According to HSE, BN in R3m has a theoretical smallest direct band-gap energy Eg,dir of 6.12 eV, a density of 1.89 g/cm³ and an energy above the convex hull of competing phases of -1208 meV/atom. In the lab, BN (cubic, F-43m) shows a density of 3.47 g/cm³ (298 K). In the lab, BN (hexagonal (h-BN), P63/mmc) shows a smallest direct gap of 6.4 eV (film, 300 K, photocurrent spectroscopy).